First-principles data

* AsI6Li2Tl [R-3]: MACE-MPA-0 (machine-learned potential) (remark: without LO-TO splitting) highest-frequency Γ mode without LO–TO splitting 215 cm-1
* Hf3Pt2SSe9 [P3m1], at the lattice parameters of Hf3Zr2SSe9: r2SCAN+rVV10 (remark: without LO-TO splitting) highest-frequency Γ mode without LO–TO splitting 299 cm-1
* InO4W [Cmmm], biaxially strained by +3% in the (001) plane: r2SCAN (remark: without LO-TO splitting) highest-frequency Γ mode without LO–TO splitting 749 cm-1
* In12Mn [Im-3]: r2SCAN (remark: without LO-TO splitting) highest-frequency Γ mode without LO–TO splitting 118 cm-1
* Ag3CaGa [I4mm]: r2SCAN (remark: without LO-TO splitting) highest-frequency Γ mode without LO–TO splitting 205 cm-1
* L12 ZrAl3 [Pm-3m]: optB88-vdW (remark: without LO-TO splitting) highest-frequency Γ mode without LO–TO splitting 305 cm-1
* AgAu2Al [Cm]: PBEsol (remark: doubtful: it relaxed to a cell whose proportions differ from the given one's by over 8%; without LO-TO splitting) highest-frequency Γ mode without LO–TO splitting 217 cm-1
* Al3As2In2Sb3 [R3m]: LDA (remark: without LO-TO splitting) highest-frequency Γ mode without LO–TO splitting 362 cm-1
* NS3Y4 [Cmmm]: MACE-MPA-0 (machine-learned potential) (remark: without LO-TO splitting) highest-frequency Γ mode without LO–TO splitting 335 cm-1
* N5Sc4Y [I4/m]: r2SCAN (remark: without LO-TO splitting) highest-frequency Γ mode without LO–TO splitting 576 cm-1
* HgB2C8N8 [P-3m1]: HSE06+D3 (remark: without LO-TO splitting) highest-frequency Γ mode without LO–TO splitting 2419 cm-1
* C4GePb2Si2Sn [P1], -0.5% uniaxial deformation along [001]: PET-MAD-S 1.6 (machine-learned potential) (remark: without LO-TO splitting) highest-frequency Γ mode without LO–TO splitting 733 cm-1
* AlC2Hf [P4/mmm]: PBEsol (remark: without LO-TO splitting) highest-frequency Γ mode without LO–TO splitting 655 cm-1
* Zn4S3Se [Pmn21]: Stillinger-Weber (force field) (remark: without LO-TO splitting) highest-frequency Γ mode without LO–TO splitting 457 cm-1
* Pt2SSe [P-4m2], -2% uniaxial deformation along [110]: r2SCAN (remark: without LO-TO splitting) highest-frequency Γ mode without LO–TO splitting 427 cm-1
* CInScTi2 [P4/mmm]: HSE06 (remark: without LO-TO splitting) highest-frequency Γ mode without LO–TO splitting 640 cm-1
* CaIrSn [P4/nmm], +3% biaxial (001) strain at constant perpendicular cell length: r2SCAN (remark: without LO-TO splitting) highest-frequency Γ mode without LO–TO splitting 196 cm-1
* SrMgPdGe2 [I-4m2], +4.5% shear strain between [100] and [001]: PBEsol (remark: without LO-TO splitting) highest-frequency Γ mode without LO–TO splitting 286 cm-1
* GePb2Sn [Pmm2], P = 3 GPa: PBEsol (remark: without LO-TO splitting) highest-frequency Γ mode without LO–TO splitting 214 cm-1
* O8Si3Sn [P2/m]: r2SCAN (remark: without LO-TO splitting) highest-frequency Γ mode without LO–TO splitting 945 cm-1
* AlMoN2 [I4_1/amd]: PET-OMat-S (machine-learned potential) (remark: without LO-TO splitting) highest-frequency Γ mode without LO–TO splitting 667 cm-1
* O2Si [P6_322]: HSE06 (remark: without LO-TO splitting) highest-frequency Γ mode without LO–TO splitting 1271 cm-1 [experimental value: O2Si (rutile (stishovite), P42/mnm): highest zone-centre phonon = 967 cm⁻¹ (Raman scattering)]
* GaMgS4Sc [Imma]: PBEsol (remark: without LO-TO splitting) highest-frequency Γ mode without LO–TO splitting 387 cm-1
* AuInSn2 [P4mm]: HSE06 (remark: without LO-TO splitting) highest-frequency Γ mode without LO–TO splitting 110 cm-1
* BBaN3Sr2 [P4/mmm]: PET-OMAD-S (machine-learned potential) (remark: without LO-TO splitting) highest-frequency Γ mode without LO–TO splitting 1628 cm-1
* O2S [P2_1]: HSE06+D3 (remark: without LO-TO splitting) highest-frequency Γ mode without LO–TO splitting 1354 cm-1 [experimental value: O2S (Aea2): highest zone-centre phonon = 1322 cm⁻¹ (infrared absorption)]
* Y2H2SeS3 [Pm], +1.5% uniaxial strain along [010], other dimensions held: rVV10 (remark: without LO-TO splitting) highest-frequency Γ mode without LO–TO splitting 2537 cm-1
* AlClS [P3m1]: LDA (remark: without LO-TO splitting) highest-frequency Γ mode without LO–TO splitting 579 cm-1
* Nb4V [R-3m]: PET-OMAD-S (machine-learned potential) (remark: without LO-TO splitting) highest-frequency Γ mode without LO–TO splitting 196 cm-1
* As2Co2TiV [P-4m2]: PBEsol (remark: without LO-TO splitting) highest-frequency Γ mode without LO–TO splitting 304 cm-1
* Ag4SbSn [P4/mmm]: PET-MAD-S 1.6 (machine-learned potential) (remark: without LO-TO splitting) highest-frequency Γ mode without LO–TO splitting 147 cm-1
* Al3InN3P [P3m1]: PBEsol (remark: without LO-TO splitting) highest-frequency Γ mode without LO–TO splitting 703 cm-1